Simulation summary

| crystal | symmetry | system | method | remark | result |
|---|---|---|---|---|---|
| Tl2Zn3S4 | Ibam | - | r²SCAN | - | electronic permittivity by r2SCAN 6.78 |
| Rb2In6As4Se | Fmm2 | - | r2SCAN+rVV10 | - | energy of formation -0.47 eV/atom |
| Na2AlNbO5 | Ima2 | (010) surface | r²SCAN | - | surface energy 1.18 J/m2 |
| Lu2ZrO5 | Cmc2_1 | - | r2SCAN0 | - | electronic permittivity 3.36; lowest optical vibration at Γ 85 cm⁻¹; highest vibration at Γ, with the longitudinal shift 787 cm⁻¹ |
| TmGeO | P6_3mc | - | the Hubbard-I limit (on PBEsol, with multiplets scaled to measurement) | - | f ion's valence in the Hubbard-I limit 3; energy to bring an electron from the filled bands into the f shell, in the Hubbard-I limit 3.2 eV |
| half-Heusler NbFeSb (331) surface | - | spin-unpolarized | r²SCAN | may be polar | surface energy 2.23 J/m2 |
| Tl2Mo4O13 | P31c | - | r2SCAN+U | - | net moment 0.00 μB/atom |
| MgAl4S7 | F-43m | - | r²SCAN | - | net moment 0.00 μB/atom |
| K2NiO2 | I4/mmm | - | HSE06 | - | scattering efficiency of the strongest Raman line above 50 cm⁻¹ in HSE06 119.1 10⁻⁹ per cm and steradian; scattering efficiency of all the Raman lines above 50 cm⁻¹, longitudinal ones aside, in HSE06 280.9 10⁻⁹ per cm and steradian; share of the strongest Raman line in the spectrum's area, in HSE06 42 %; highest vibration at Γ, without the longitudinal shift, in HSE06 843 cm⁻¹ |
| CoSn3F3 | Im-3 | - | r2SCAN+rVV10 | - | volume 16.7 Å³/atom |
| In8TeS7 | R3m | - | r2SCAN+rVV10 with independent particles and HSE06's gap | - | spread of the onset of absorption between polarisations 0.92 eV; electronic permittivity by independent particles 6.81; limiting solar efficiency of a film 500 nm thick 25.0 %; absorption coefficient at 589 nm 1.80 per μm |
| Te7S2 | C2 | temperature: 300, bands: hse06, carriers: holes, doping: 19 | AMSET without the carriers' screening of phonons (r2SCAN's bands fitted to HSE06's, with spin-orbit coupling) | - | share of polar phonons in the pure crystal's scattering of holes at 300 K 55 %; rate at which polar phonons scatter holes in the pure crystal at 300 K 35.2 per ps; Seebeck coefficient with 10¹⁹ holes per cm³ at 300 K by AMSET 355 μV/K |